crystal & space group & experimental value & theory & volume [Å³ per atom] \\
\hline
intermetallic Lu$_3$Sc & #194 & - & PBEsol & 27 \\
Ti$_3$Cu$_2$O (titanium copper oxide) & #213 & - & r2SCAN+rVV10 & 12 \\
RbCaSb & P4/nmm & - & r2SCAN & 41 \\
BaCa$_2$P$_2$ (barium calcium phosphide) & #164 & - & r2SCAN & 31 \\
ordered Ga$_{0.5}$Al$_{1.5}$O$_3$ & #2 & - & r2SCAN+rVV10 & 10 \\
ThSc2Mg & P4/mmm & - & r2SCAN & 26 \\
layered perovskite O$_4$RuSr$_2$ & - & volume = 13.64 Å³/atom (diffraction) & r2SCAN & 14 \\
MnVS$_3$ (manganese vanadium sulfide) & #2 & - & r2SCAN & 18 \\